Calculated properties

With r2SCAN+rVV10, we obtain for the Nb5B6(010) [Cmmm]/La2O3(0001) [P-3m1] interface (remark: this method failed a lab check: work of separation) a work of separation (WoS) of 2.26 J/m2.
With r2SCAN+rVV10 with HSE06 band edges, we obtain for CsAgO(110) [I4/m] covered by TiAl3(001) [I4/mmm] (remark: this method failed a lab check: a barrier's change between two metals on one substrate) a barrier height Φ_Bn of 0.414 eV and a barrier height Φ_Bp of 2.32 eV.
Calculations on BaMo on amorphous HfO2 with r2SCAN with HSE06 band edges (remark: a learned potential made the glass; doubtful) yield a barrier height Φ_Bp of 4.56 eV.
Calculations on amorphous Mg0.7Al0.3O0.84N0.21 on 4H-SiC with r2SCAN meta-GGA (remark: a learned potential made the glass) yield a ρ (insulator) of 2.86 g/cm³ and an optical dielectric constant of the insulator of 3.16.
With r2SCAN+rVV10, we obtain for the ZrRu(100) [Pm-3m]/InGaAs2(100) [P-4m2] [zincblende (110)] interface, lattice match 4 (remark: this method failed a lab check: work of separation) a work of separation (WoS) of 2.88 J/m2.
Calculations on Fm-3m Al(100) on C2/m Gd3BiO3(100) with r2SCAN+rVV10 yield a shortest interfacial contact distance of 1.82 Å and an interface dipole barrier of 1.41 eV.
Calculations on Zr2Ni2Si3 (space group Cmcm) with r2SCAN meta-GGA yield a formation energy of -0.8 eV atom⁻¹.
As measured, MgMn2O4 (I41/amd) has a volume of 10.88 Å³/atom (diffraction). Calculations on tetragonal spinel magnesium manganite with revTPSS yield a mean atomic volume of 11 Å^3/atom.
With HSE06 + SOC, we obtain for the Zn0.3125Cd0.6875Se–Cd0.75Mg0.25S0.875Se0.125 heterointerface grown on InP(001) a band offset CBM(Cd0.75Mg0.25S0.875Se0.125) − CBM(Zn0.3125Cd0.6875Se) of 0.198 eV, a band offset VBM(Zn0.3125Cd0.6875Se) − VBM(Cd0.75Mg0.25S0.875Se0.125) of 0.656 eV, a theoretical energy gap of Zn0.3125Cd0.6875Se of 1.56 eV and a theoretical energy gap of Cd0.75Mg0.25S0.875Se0.125 of 2.41 eV.
With r2SCAN meta-GGA, we obtain for the Ta/InAlP2(001) contact an interfacial energy of 0.157 J/m2.
Calculations on P4/mmm TiAlN2(110) [rock salt (100)] on R-3m B6O(10-11) with r2SCAN+rVV10 yield a shortest interfacial contact distance of 1.58 Å and an interface dipole barrier of -3.29 eV.
Calculations on P63/mmc MnSb(10-10) on Cmc21 ZrGeTe4(010) with r2SCAN+rVV10 yield a shortest interfacial contact distance of 2.59 Å and an interface dipole barrier of 0.0846 eV.
With r2SCAN+rVV10 with HSE06 band edges, we obtain for Sr3V2O8(01-12) [R-3m] with a NdGaO3(001) [Pnma] overlayer (remark: 4f levels left out) a band offset VBM(NdGaO3) − VBM(Sr3V2O8) of 0.531 eV and a band offset CBM(NdGaO3) − CBM(Sr3V2O8) of 0.974 eV.
Calculations on orthorhombic InLa3Te2 (space group #71) with r2SCAN meta-GGA yield a W_adh with Ag(001) (DFT, r²SCAN) of 1.04 J/m2, an interfacial energy with Ag(001) (r2SCAN) of 0.51 J/m2 and a wetting ratio with the silver (001) surface calculated using the r²SCAN meta-GGA of 0.52.
Calculations on Pnma MoO3(100) on Ama2 Sr2GeSe4(100) with r2SCAN+rVV10 with HSE06 band edges yield a band offset VBM(MoO3) − VBM(Sr2GeSe4) of -1.11 eV and a band offset CBM(MoO3) − CBM(Sr2GeSe4) of -0.541 eV.
Calculations on the CrO2(100) [P4_2/mnm]/Mg3NF3(100) [Pm-3m] interface with r2SCAN+rVV10 yield a shortest interfacial contact distance of 1.97 Å and an interface dipole barrier of 2.06 eV.